{"formula": "potassium lanthanum sulfide (KLaS2)", "sg": "R-3m", "case": "Y-for-La substitution (Y_{La}), 1/7 substitution", "xc": "HISS", "calculated max. energy gap near E_F [eV]": 3.869, "calculated energy separation between the highest filled and lowest empty states [eV]": 3.869, "lab value": "KLaS2 (R-3m): optical gap = 3.82 eV (at room temperature, from the photoluminescence excitation spectrum, on a lightly Eu-doped single crystal)"}
{"formula": "YPtP", "sg": "P-6m2", "case": "(11-20) surface, 8.2 Å film", "xc": "DFT-r2SCAN", "surface energy σ [J/m²]": 1.49}
{"formula": "TiCoNiZn", "sg": "I-4m2", "case": "(100) surface, 5.8 Å film", "xc": "vdW-DF-C09", "remark": "doubtful: it includes the strain energy of another functional's geometry", "surface energy σ [J/m²]": 2.88}
{"formula": "Ag2Cu3Al", "sg": "P2/m", "xc": "DFT-PBEsol", "mean atomic volume [Å³/atom]": 13.7}
{"formula": "Ca2CuAgTe2F2", "sg": "P-4m2", "xc": "DFT-HSE06", "calculated bandgap [eV]": 2.42}
{"formula": "Nb2W2STe7", "sg": "P3m1", "case": "neutral Nb-on-W antisite (next to 3 S and 3 Te), 36-atom cell", "xc": "r2SCAN+SOC", "D(E) averaged from about 0.4 eV below to about 0.4 eV above E_F [states/eV per atom]": 0.527}
{"formula": "HfCrRuAl", "sg": "F-43m", "xc": "DFT-r2SCAN", "remark": "doubtful: the gap is so narrow that the bands may be inverted", "electron band mass [m_0]": 0.42}
{"formula": "dihafnium sulfide (Hf2S)", "sg": "P6_3/mmc", "case": "Sb-for-Hf substitution (Sb_{Hf}), 1/16 substitution", "xc": "DFT-PBEsol", "substitution energy E_sub [eV]": 1.38}
{"formula": "LaZnSi", "sg": "I-4m2", "xc": "MACE-MPA-0 (machine-learned potential)", "mean atomic volume [Å³/atom]": 22.4}
{"formula": "Sc5Co2In4", "sg": "Pbam", "xc": "DFT-r2SCAN", "mean atomic volume [Å³/atom]": 19.6}
{"formula": "RaSr2NiO5", "sg": "Immm", "xc": "DFT-r2SCAN", "total magnetic moment per atom [μ_B/atom]": 0.00}
{"formula": "Sc3BC3", "sg": "P4/mmm", "case": "(110) surface, 4.7 Å film", "xc": "DFT-PBEsol", "surface energy σ [J/m²]": 1.30}